{"compound": "strontium telluride", "space_group": "P63/mmc, no. 194", "system": "(11-20) face, 11.5 Å thick film", "method": "HSE06", "computed smallest direct gap [eV]": 2.601, "measured": "bulk SrTe (Fm-3m): smallest direct gap = 3.6 eV (optical spectroscopy)"}
{"compound": "FGaS", "space_group": "P3m1, no. 156", "method": "HSE06+BSE", "refractive index at 589 nm with excitons": 2.217}
{"compound": "TiIrO4", "space_group": "Pmn21", "system": "(010) surface, 9.1 Å film", "method": "LDA", "work function [eV]": 6.27}
{"compound": "Ag2PdSn", "space_group": "P-6m2, no. 187", "system": "(11-20) face, 6.0 Å thick film", "method": "r2SCAN", "work function [eV]": 4.35}
{"compound": "LaPd4Sn2", "space_group": "P42/mnm, no. 136", "method": "HSE06", "density of states within about 0.4 eV of the Fermi level [states/eV per atom]": 0.464}
{"compound": "Pd4Pt4Zn", "space_group": "I4/mmm, no. 139", "system": "(110) face, 11.6 Å thick film", "method": "r2SCAN", "work function [eV]": 5.20}
{"compound": "Cu8P", "space_group": "I4/mmm", "method": "PET-MAD-S 1.6 (machine-learned potential)", "volume [Å³ per atom]": 11.6}
{"compound": "platinum monoboride", "space_group": "P-3m1, no. 164", "system": "(11-20) face, 4.6 Å thick film", "method": "PBEsol", "surface energy [J/m²]": 2.07}
{"compound": "tungsten trioxide", "space_group": "P-421m, no. 113", "system": "substitutional Te on the W site, 1/8 substitution", "method": "r2SCAN", "lattice constant a [Å]": 7.600, "lattice constant c [Å]": 3.822, "mean distance from the doped site to its 6 nearest neighbours [Å]": 1.905, "change in volume per atom [%]": -1.070}
{"compound": "AuMoZr2", "space_group": "P4/mmm, no. 123", "system": "(110) face, 4.8 Å thick film", "method": "r2SCAN", "mean distance to the nearest neighbour [Å]": 2.706, "distance between the film's outermost nuclei [Å]": 2.347, "shortest distance between two atoms [Å]": 2.654}
{"compound": "AlInScY", "space_group": "P4mm, no. 99", "system": "substitutional Cd on the In site, 1/8 substitution", "method": "PET-OMAD-S (machine-learned potential)", "substitution energy [eV]": 0.27}
{"compound": "FeSi2Zr2", "space_group": "C2/m, no. 12", "system": "neutral C interstitial, 30-atom supercell, elemental reference states", "method": "LDA", "remark": "doubtful: it includes the strain energy of another functional's geometry", "formation energy [eV]": 0.66}
{"compound": "Mo2S10Ta2W", "system": "neutral W-on-Ta antisite defect (site 1 of 2) in a sheet, 30 atoms/cell", "method": "r2SCAN+D3(BJ)", "work function [eV]": 5.97}
{"compound": "Ag8In", "space_group": "I4/mmm, no. 139", "system": "(100) face, 8.7 Å thick film", "method": "PBEsol", "density of states within about 0.2 eV of the Fermi level [states/eV per atom]": 0.316}
{"compound": "C2TaZr", "space_group": "P3m1, no. 156", "system": "neutral vacant Zr site (site 3 of 3), 36-atom supercell, elemental reference states", "method": "BEEF-vdW", "remark": "doubtful: it includes the strain energy of another functional's geometry", "formation energy [eV]": 7.36}
{"compound": "BiCaPd", "space_group": "F-43m, no. 216", "system": "(110) face, 11.8 Å thick film", "method": "vdW-DF-cx", "remark": "doubtful: it includes the strain energy of another functional's geometry", "surface energy [J/m²]": 0.87}
{"compound": "Al2CNTa4", "space_group": "P-3m1, no. 164", "system": "(11-20) face, 7.5 Å thick film", "method": "HSE06", "remark": "doubtful: it includes the strain energy of another functional's geometry", "surface energy [J/m²]": 2.74}
{"compound": "Bi2Pd", "space_group": "Fm-3m, no. 225", "system": "neutral Pd-on-Bi antisite defect, in the palladium-rich limit, using a cell of 24 atoms", "method": "r2SCAN", "formation energy [eV]": 0.48}
{"compound": "GeS4Sc5", "system": "(110) film, t_film ≈ 12 Å, surface ∥ parent {210}_cubic, outermost Sc → In", "method": "r2SCAN", "work function [eV]": 4.41}
{"compound": "GeSn", "space_group": "Pmma, no. 51", "method": "LDA", "formation energy [eV per atom]": 0.07}
{"compound": "Co5Ni2", "system": "(001) film, t_film ≈ 11 Å, surface ∥ parent {210}_cubic, outermost Co → Cu", "method": "r2SCAN", "density of states within about 0.2 eV of the Fermi level [states/eV per atom]": 0.848, "spin polarisation near the Fermi level [%]": -65.08, "largest spin moment on one atom [μB]": 1.994}
{"compound": "NiRu", "space_group": "P3m1, no. 156", "method": "PBEsol", "density of states within about 0.4 eV of the Fermi level [states/eV per atom]": 1.368}
{"compound": "Ge3O12SiZn4", "space_group": "P-1, no. 2", "method": "MACE-MPA-0 (machine-learned potential)", "transverse speed of sound in a polycrystal [km/s]": 4.125, "elastic Debye temperature [K]": 647.5}
{"compound": "Au3Pt12V", "space_group": "P4/mmm, no. 123", "system": "neutral vacant Pt site (site 2 of 5), 32-atom supercell, elemental reference states", "method": "r2SCAN", "formation energy [eV]": 0.68}
{"compound": "Mg3La3PdIn2", "space_group": "P-62m", "method": "PBEsol", "elastic constant C33 [GPa]": 81.65, "elastic constant C44 [GPa]": 36.26, "Poisson's ratio (Hill average)": 0.299, "longitudinal speed of sound in a polycrystal [km/s]": 3.840, "transverse speed of sound in a polycrystal [km/s]": 2.057, "elastic Debye temperature [K]": 230.3}
{"compound": "CoTi4Zr", "space_group": "P4/mmm, no. 123", "method": "PBEsol", "volume [Å³ per atom]": 16.1}
{"compound": "BaPdTe", "system": "(110) film, about 11 Å thick (on the ordered crystal's own axes)", "method": "r2SCAN", "ionization energy [eV]": 3.43}
{"compound": "BaO6Ru2", "space_group": "Pbam, no. 55", "system": "(100) face, 9.0 Å thick film", "method": "PBEsol", "computed band gap [eV]": 0.00}
{"compound": "GeS2Se4Sn2", "system": "substitutional Bi on the Sn site in a sheet, 16.7% Bi-doped", "method": "PBEsol+D3(BJ)", "work function [eV]": 6.04}
{"compound": "Cu2In2Te3S", "space_group": "C2", "method": "PET-OMat-S (machine-learned potential)", "transverse speed of sound in a polycrystal [km/s]": 1.865, "elastic Debye temperature [K]": 203.4}
{"compound": "HgMgSeTe3Zn2", "space_group": "Pm, no. 6", "method": "MACE-MPA-0 (machine-learned potential)", "shear modulus (Hill average) [GPa]": 16.78, "Young's modulus (Hill average) [GPa]": 44.27, "highest zone-centre vibration of the computed cell [cm⁻¹]": 249.4, "energy of mixing from MgZn3SeTe3 and MgHg3SeTe3 in the Pmm2 structure [meV/atom]": 4.881, "Poisson's ratio (Hill average)": 0.319, "longitudinal speed of sound in a polycrystal [km/s]": 3.395}
{"compound": "Al2As3Ga3PSb", "space_group": "C2, no. 5", "method": "MACE-MPA-0+D3(BJ) (machine-learned potential)", "bulk modulus [GPa]": 76}